Calculated properties

1. Y2MnRe3Al4C2 [Fmmm, #69], using the Y2MnFe3Al4C2 cell parameters: rMS-RPBEl average DOS within approximately ±0.4 eV of the Fermi level 0.449 states/eV per atom, electron spin polarization in an energy window around EF 0.90 %, maximum spin magnetic moment on a single atom 1.408 μ_B
2. Sn3Pb [Pm-3m, #221]: WC (remark: doubtful) average DOS within approximately ±0.4 eV of the Fermi level 0.472 states/eV per atom
3. V3Zn6Al2Ga [C2/m, #12], at 8 gigapascals: BEEF-vdW average DOS within approximately ±0.4 eV of the Fermi level 0.386 states/eV per atom
4. Ti3C2Ga MAX phase: r2SCAN+rVV10 average DOS within approximately ±0.4 eV of the Fermi level 0.275 states/eV per atom
5. CaIr2Ge2 [Fmmm, #69]: r2SCAN average DOS within approximately ±0.4 eV of the Fermi level 0.274 states/eV per atom, largest normal-mode wavenumber at the simulation cell's Brillouin-zone center 276.9 cm^-1
6. Ga2Al4N3As3 [Cm, #8]: TM average DOS within approximately ±0.4 eV of the Fermi level 0.067 states/eV per atom
7. Fe8B3C [P422, #89]: SCAN average DOS within approximately ±0.4 eV of the Fermi level 0.475 states/eV per atom, electron spin polarization in an energy window around EF -43.61 %, maximum spin magnetic moment on a single atom 2.404 μ_B
8. Nb3ZrS5Te3 [P3m1, #156]: r2SCAN+D3(BJ) average DOS within approximately ±0.4 eV of the Fermi level 0.566 states/eV per atom
9. Ir4CuPd5 [P2/m, #10]: PBEsol average DOS within approximately ±0.4 eV of the Fermi level 1.093 states/eV per atom, polycrystalline shear modulus in the Voigt-Reuss-Hill approximation 112.9 GPa, aggregate Young's modulus Y (VRH) 295.9 GPa, largest normal-mode wavenumber at the simulation cell's Brillouin-zone center 250.9 cm^-1, enthalpy of mixing ΔH_mix from the R-3m end members Ir2Pd3 and Ir2Cu3 -18.34 meV per atom, Poisson's ratio (Hill) 0.310
10. CaTi2Se5 [C2, #5]: PBEsol average DOS within approximately ±0.4 eV of the Fermi level 0.259 states/eV per atom
11. Nb3WAl2 [P4/mmm, #123]: PBEsol average DOS within approximately ±0.4 eV of the Fermi level 0.752 states/eV per atom, largest normal-mode wavenumber at the simulation cell's Brillouin-zone center 326.8 cm^-1
12. eta-Mn3N2 [I4/mmm]: HSE06 average DOS within approximately ±0.4 eV of the Fermi level 0.154 states/eV per atom, maximum spin magnetic moment on a single atom 3.932 μ_B [experimental value: ordered moment = 3.4 μB (for Mn, 11 K, neutron powder diffraction)]